formula & space group & system & functional & result & experiment \\
\hline
CsBiSSe & No. 160 & biaxially strained by +1.6% in the (0001) plane, cell otherwise fixed & TASK & conduction-band effective mass 0.28 m0 & - \\
SrAu$_2$GeS$_2$Se$_2$ & No. 1 & - & HSE06 & heat of formation -0.77 eV per atom & - \\
WHf2Si2C5 & R3m & - & r2SCAN & heat of formation -0.03 eV per atom & - \\
LaCuO3 & Pm-3m & - & HSE06 & atomic volume 11.3 Å3/atom & LaCuO3 (P4/mmm): volume 11.59 Å³/atom (diffraction) \\
SnSi8C & R3m & -0.8% uniaxial strain along [11-20] & PET-OMat-S (machine-learned potential) & strain energy E$_s$ 0.493 meV per atom; longitudinal stress in uniaxial tension (+) or compression (−) -0.932 GPa & - \\
In$_2$Al$_4$N$_3$P$_3$ & No. 156 & - & WC & D(E) averaged from about 0.4 eV below to about 0.4 eV above E$_F$ 0.051 states/eV per atom & - \\
Zr$_2$TiVS$_8$ & No. 164 & at a pressure of 1 GPa & r2SCAN+D3(BJ) & max. atomic spin moment m$_s$ 1.309 μ_B & - \\
NaBaTiBiO6 & #216 & +0.5% biaxial strain in the (001) plane & evGW0@r2SCAN & computed direct band gap 2.720 eV & - \\
TiRu$_2$Al & No. 123 & - & BLYP & D(E) averaged from about 0.2 eV below to about 0.2 eV above E$_F$ 0.592 states/eV per atom; ⟨v$_F$⟩ 4.109 10⁵ m/s & - \\
Ni$_4$Au$_2$Ag$_3$ & No. 12 & - & PET-OMat-S (machine-learned potential) & bulk modulus B 138 GPa & - \\
Al$_3$MoC$_4$ & No. 166 & - & PET-MAD-S 1.6 (machine-learned potential) & bulk modulus B 224 GPa & - \\
Sr$_2$Mo$_2$CP$_2$ & No. 12 & - & PBEsol+DMFT & largest persistent d-electron local moment in the paramagnet 0.258 μ_B; largest instantaneous d-shell moment m$_{inst}$ 1.758 μ_B; quasiparticle mass enhancement 1.198 & - \\
V$_2$Pd$_3$Pt$_3$ & No. 69 & - & OFR2 & heat of formation -0.38 eV per atom & - \\
Zn$_2$Pd$_3$Pt$_3$ & No. 47 & - & PBEsol & lowest zone-centre optic mode frequency (negative when imaginary) 80.46 cm⁻¹ & - \\
ScBiH$_2$ClI$_3$ & No. 156 & - & LDA & hole effective mass (harmonic mean over directions) 0.150 m0 & - \\
RbCuSe & No. 194 & - & TASK & computed direct band gap 1.349 eV & - \\